Computed values

At the PBE level, the MnFe6 (001) surface (space group C2/m) (16.9 Å thick layer) (remark: doubtful) shows a calculated electronic band gap of 0.0 eV. At the PBEsol level, Cu3Rh (space group Pm-3m) shows an average DOS within approximately ±0.4 eV of the Fermi level of 0.755 states/eV per atom, a shear modulus (VRH average) of 49.84 GPa, a polycrystalline Young's modulus (Hill) of 137.6 GPa, a maximum phonon frequency at Γ (simulation cell) of 260.4 cm-1, a Drude plasma energy ħω_p averaged over directions of 4.939 eV and a ⟨ρλ⟩ (orientational average) of 8.405 10⁻¹⁶ Ω m². At the PBE level, Hf2Ta2VC5 (space group R3m) shows an average DOS within approximately ±0.4 eV of the Fermi level of 0.315 states/eV per atom. According to PBEsol, the Pt2Sn3 (0001) surface (space group P63/mmc) (6.5 Å thick layer) has an average nearest-neighbor distance ⟨d_NN⟩ of 2.696 Å, a film thickness (nucleus to nucleus) of 4.423 Å and a smallest interatomic separation of 2.655 Å. At the PET-OMAD-S+D3(BJ) (machine-learned potential) level, HfSn2S5Se (space group Cm) shows a shear modulus (VRH average) of 26.26 GPa, a polycrystalline Young's modulus (Hill) of 65.61 GPa and a Poisson's ratio (Voigt–Reuss–Hill average) of 0.249. At the PBE level, a (110) film of CoAl (about 8 Å thick, with Ti for the outermost Al) shows a work function of 4.6 eV. In experiments on Cu2O (Pn-3m), the volume is 12.97 Å³/atom (diffraction). According to PBE, Cu2O (cuprous oxide) (space group Pn-3m) has a volume per atom of 13 Å3/atom. According to r²SCAN, Al3PAs2 (space group I-4m2) has a m_h* (harmonic average over directions) of 0.299 m₀. At the PBEsol level, the (110) surface of LaH3 (space group Fm-3m) (11.7 Å film) shows a conduction band minimum below the vacuum level of 1.9 eV. At the r²SCAN level, In3Ga2P2As3 (space group R3m) shows a volume per atom of 25 Å3/atom. According to MACE-MPA-0 (machine-learned potential), In substituting for Sn (site 2 of 2) in Sn3GeO8 (space group Cmmm) (1 in 6) has a substitutional energy of 1.4 eV. At the PBE level, LaAlSe3 (space group R3c) shows a calculated density of 4.155 g cm⁻³, an average nearest-neighbor distance ⟨d_NN⟩ of 2.463 Å, an a-axis length of 7.130 Å, a c lattice constant of 21.94 Å and an average distance between Al and its 3 nearest neighbours of 2.324 Å.